DFT results

[DFT (r2SCAN)] germanium (I41/a): V/N = 20.8 Å^3/atom; vs experiment: Ge (Fd-3m): volume 22.64 Å³/atom (298 K, diffraction)
[DFT (r2SCAN)] Sc4SiS3 (I4/mmm): V/N = 18.4 Å^3/atom
[DFT (r2SCAN)] strontium carbide (R-3m): V/N = 16.2 Å^3/atom; vs experiment: SrC2 (I4/mmm): volume 19.09 Å³/atom (diffraction)
[r²SCAN+U+rVV10] Bi2FeO5 (I41/a): V/N = 13.6 Å^3/atom
[DFT (r2SCAN)] Tl2MoO6 (P63/mcm): V/N = 12.8 Å^3/atom
[DFT (r2SCAN)] CaGeO4 (P-1): V/N = 14.9 Å^3/atom
[DFT (r2SCAN)] CuAl3As2Se2 (P-4m2): V/N = 22.2 Å^3/atom
[r²SCAN+rVV10] MnSnS2 (Pnma): V/N = 23.2 Å^3/atom
[DFT (r2SCAN)] SrY3HfN5 (P21/m): V/N = 14.5 Å^3/atom
[r²SCAN+rVV10] tellurium hexafluoride (Pnma): V/N = 13.7 Å^3/atom
[DFT (r2SCAN)] Sr3VSb3 (I-4m2): V/N = 35.3 Å^3/atom
[DFT (r2SCAN)] GaNbWO6 (P-421m): V/N = 10.9 Å^3/atom
[DFT (r2SCAN)] Ca2MoCu (Pmma): V/N = 24.9 Å^3/atom
[DFT (r2SCAN)] Co12Rh3Pt (Imm2): V/N = 11.7 Å^3/atom
[r²SCAN+rVV10] ScPd2Bi (I4/mmm): V/N = 18.5 Å^3/atom
[DFT (r2SCAN)] BaAuGaSe3 (P4/nmm): V/N = 28.1 Å^3/atom
[DFT (r2SCAN)] TaSiO4 (P3): V/N = 14.1 Å^3/atom
[DFT (r2SCAN)] PdPtZn2 (I4/mmm): V/N = 14.0 Å^3/atom
[r²SCAN+rVV10] RePdP2 (P-3m1): V/N = 14.5 Å^3/atom
[DFT (r2SCAN)] HfMoC2 (R3m): V/N = 11.4 Å^3/atom
[DFT (r2SCAN)] Ta2RuAu (P4/nmm): V/N = 16.8 Å^3/atom
[DFT (r2SCAN)] RbNdTa2O6 (Pmma): V/N = 13.1 Å^3/atom
[DFT (r2SCAN)] Ca2PtGeP4 (P2/c): V/N = 20.8 Å^3/atom
[DFT (r2SCAN)] ScTa6Ge (Pm): V/N = 18.4 Å^3/atom